First-principles data

orthorhombic ZnGeN2 (Pna21), on the r2SCAN structure by HSE06 with spin-orbit coupling → calculated smallest valence-to-conduction band separation at the same k-point 3.25 eV [experimental value: band gap 3.2 eV]
BiTaO4 (Pnna) by DFT-PBE → cell volume per atom 14.3 A^3/atom [experimental value: volume 13.72 Å³/atom (diffraction)]